Measurements on unstrained TiO2 (anatase, I41/amd) find a smallest direct gap of 3.98 eV (experiment quoted from earlier work). With PBEsol+U, we obtain for ramsdellite TiO2 (Pnma) (+2.4% biaxial strain in the (100) plane) a computed minimum direct band gap of 2.871 eV.

With mBEEF, we obtain for RbSnSb (R3m, rhombohedral) a reciprocal of the direction-averaged inverse hole effective mass of 0.335 m_0.

With HSE, we obtain for AgGeP (R3m, rhombohedral) a computed energy gap of 0.0 eV.

In experiments on ZrO2 (Fm-3m), the static permittivity is 27.2 (cubic). With r²SCAN, we obtain for cubic ZrO2 (Fm-3m) a static k value of 40.

With MACE-MPA-0 (machine-learned potential), we obtain for MgAg2SnSSe3 (Cm, monoclinic) a lowest zone-centre optic mode frequency (negative when imaginary) of 40.59 cm^-1.

With PET-OMat-S (machine-learned potential), we obtain for Ga2Al3P3As2 (Imm2) a formation energy of -0.5 eV atom⁻¹.

With GGA-PBEsol, we obtain for Nb2Ge (P-62m, hexagonal) a lowest zone-centre optic mode frequency (negative when imaginary) of 63.16 cm^-1.

Calculations on AgNiZn2 (P4/mmm, tetragonal) with HSE yield a computed energy gap of 0.0 eV.

Calculations on ordered Hg0.5Zn0.5S0.5Se0.5 (P6_3mc, hexagonal) with PET-OMat-S (machine-learned potential) yield a C44 of 19.48 GPa, a Poisson's ratio (Voigt–Reuss–Hill average) of 0.318, an aggregate compressional wave velocity V_P of 3.615 km/s, a polycrystalline transverse sound velocity of 1.867 km/s and an elastic Debye temperature θ_D of 212.2 K.

With GGA-PBEsol, we obtain for LiCd2GaO4 (I-42m, tetragonal) (remark: without LO-TO splitting) an ω_max(Γ) of 612 cm^-1.

With WC, we obtain for Ca2Zn2SiGa (P-6m2, hexagonal) (remark: doubtful: it includes the strain energy of another functional's geometry) a formation energy of -0.4 eV atom⁻¹.

Calculations on YFe2Ga2C (P4/mmm) (+1.5% biaxial strain in the (001) plane) with WC yield an electronic DOS in a window of about ±0.2 eV centered on the Fermi energy of 0.714 states/eV per atom.

With GGA-PBEsol, we obtain for CuAg3 (Pm-3m, cubic) (remark: without LO-TO splitting) an ω_max(Γ) of 193 cm^-1.

With HSE, we obtain for CsRb2Au3Sb2 (R-3m, rhombohedral) (using the CsRb2Au3As2 cell parameters) a computed minimum direct band gap of 1.529 eV.

With MACE-MPA-0 (machine-learned potential), we obtain for Ti4N (Cmmm, orthorhombic) (remark: without LO-TO splitting) an ω_max(Γ) of 495 cm^-1.

With HSE12s, we obtain for Hf2N (R-3m, rhombohedral) (remark: doubtful: it includes the strain energy of another functional's geometry) a structural energy difference relative to the P-3m1 form of 118.7 meV atom⁻¹.